DFT (r2SCAN) predicts that MoReS3Se (space group P3m1) (under biaxial strain of +3.6% in the (0001) plane) has a magnetization M of 0.13 μB per atom.

DFT (PBEsol) gives Pb2SSe (space group R-3m) an atomic volume of 27.0 Å^3/atom.

PET-MAD-S 1.6 (machine-learned potential) predicts that AgAu2Ga (space group F-43m) has a ΔHf of 0.01 eV per atom.

DFT (PBEsol) gives Pb2SnTiO6 (space group P4mm) a density of 8.534 g/cm³, a mean nearest-neighbour distance of 2.049 Å, a unit-cell edge length a of 5.619 Å, a cell length c of 4.171 Å and an average of the 6 shortest interatomic distances from the Sn site of 2.066 Å.

DFT (r2SCAN) gives SiC (space group P63/mmc) an atomic volume of 8.3 Å^3/atom. Experiment gives SiC (R3m) a volume of 10.33 Å³/atom (diffraction).

DFT (PBE) gives RbNaAu6S4 (space group Cm) a density of 7.154 g/cm³, a mean nearest-neighbour distance of 2.466 Å, a unit-cell edge length a of 18.83 Å, a unit cell dimension b of 4.449 Å, a cell length c of 8.533 Å and a β (conventional cell) of 112.9 degrees.

HSE06@PBE gives Sn3SiO8 (space group Cmmm) a theoretical band gap of 2.74 eV.

PET-MAD-S 1.6+D3(BJ) (machine-learned potential) predicts that Br2Cl3F3 (space group Cm) has a modulus of rigidity (Hill average) of 8.48 GPa, an E_Hill of 21.36 GPa and a Poisson's ratio from the Hill-averaged bulk and shear moduli of 0.259.

DFT (PBEsol) predicts that SrAl2ZrO6 (space group P4/mmm) has a ΔHf of -3.04 eV per atom.

DFT-LDA gives a 2D form of In3GaSe3S an IP of 6.17 eV.

PET-OMat-S (machine-learned potential) predicts that TaSi3C4 (space group P3m1) has a ΔHf of -0.07 eV per atom.

PW91 predicts that Ta3WC4 (space group C2/c) (remark: doubtful: it includes the strain energy of another functional's geometry) has a total energy minus that of the C2/m configuration in which 42% of pairs are unlike of -1.122 meV atom⁻¹.

DFT-LDA gives PbSnF2I2 (space group P4mm) an atomic volume of 24.2 Å^3/atom.

WC predicts that TaWSi2 (space group Pmmm) (pressurized to 3 GPa) has an average DOS within approximately ±0.2 eV of the Fermi level of 0.513 states/eV per atom and a Fermi-surface average of vF of 6.777 10⁵ m/s.

DFT (PBE) predicts that Zr2CoAg (space group Amm2) (under biaxial strain of -0.5% in the (010) plane) has a unit-cell edge length a of 4.220 Å, a unit cell dimension b of 3.349 Å, a cell length c of 10.50 Å, a density of 7.818 g/cm³, a mean nearest-neighbour distance of 2.646 Å and a min. Ag–1NN distance of 2.789 Å.

DFT (PBE) predicts that LiMgAuSn (space group F-43m) has an atomic volume of 18.9 Å^3/atom. As measured, LiMgAuSn (F-43m) has a volume of 16.89 Å³/atom (diffraction).

DFT (PBEsol) predicts that CdHgSSe (space group R3m) (pressurized to 1 GPa) (remark: without LO-TO splitting) has a highest Γ-point phonon frequency of 256 1/cm.

SevenNet-l3i5 (machine-learned potential) gives HfSe2O6 (space group P21/c) (remark: without LO-TO splitting) a highest Γ-point phonon frequency of 901 1/cm.

DFT (PBEsol) predicts that CoPt2NiSi4 (space group Pm) (+4.5% shear strain between [001] and [010]) has an average DOS within approximately ±0.2 eV of the Fermi level of 0.261 states/eV per atom, an E(ε) − E(0) of 9.686 meV atom⁻¹ and a τ_shear of 5.216 GPa.

HSE06@PBE predicts that CdZnSSe (space group Pmm2) (-1.6% biaxial strain in the (001) plane) has a theoretical direct gap Eg,dir of 1.742 eV. Measurements on Cd0.5Zn0.5S0.5Se0.5 (wurtzite, P63mc) find a band gap of 2.45 eV (film, 300 K, optical transmission).

DFT (PBEsol) predicts that Ga3AlP3As (space group Cm) (-1.5% biaxial strain in the (010) plane) has a CBM effective mass of 0.37 mₑ.

r2SCAN0 predicts that CaMgCl4 (space group C2/m) ([010] axis strained by +2%, remaining dimensions unchanged) (remark: doubtful: it includes the strain energy of another functional's geometry) has an E(ε) − E(0) of -0.014 meV atom⁻¹.

MS2 predicts that Ag2CuPb (space group Pmn2_1) (remark: doubtful: it includes the strain energy of another functional's geometry) has a ΔHf of 0.14 eV per atom.

DFT (PBE) predicts that CoNiSi4 (space group R-3m) (under biaxial strain of -1.6% in the (11-20) plane) has an atomic volume of 12.7 Å^3/atom.

PET-OMat-S (machine-learned potential) gives HfZr2NbO8 (space group P-4m2) a single-crystal elastic constant C44 of 12.16 GPa.

DFT (PBEsol) gives CsCl-type CoAl an average DOS within approximately ±0.2 eV of the Fermi level of 0.443 states/eV per atom and a Fermi-surface average of vF of 3.135 10⁵ m/s.

DFT (PBEsol) predicts that willemite-II Si3N4 (space group I-43d) has a theoretical direct gap Eg,dir of 4.129 eV. In experiments on Si3N4 (γ, spinel, Fd-3m), the band gap is 5.05 eV (direct).

DFT (PBEsol) predicts that Ca4Ag2PbBi (space group R-3m) has an average DOS within approximately ±0.2 eV of the Fermi level of 0.287 states/eV per atom.

DFT (PBEsol) predicts that L12 TiAl3 (space group Pm-3m) has an average DOS within approximately ±0.2 eV of the Fermi level of 0.579 states/eV per atom and a Fermi-surface average of vF of 5.227 10⁵ m/s.

MACE-MPA-0 (machine-learned potential) predicts that Ge11Sn (space group P3m1) has a ΔHf of 0.02 eV per atom.

PBE+rVV10L gives Lu2ScAlO6 (space group I4/m) a CBM effective mass of 0.92 mₑ.

HSE03 predicts that BaSr2Ti3O9 (space group P4/mmm) (under biaxial strain of +1.6% in the (001) plane) has a theoretical direct gap Eg,dir of 3.121 eV.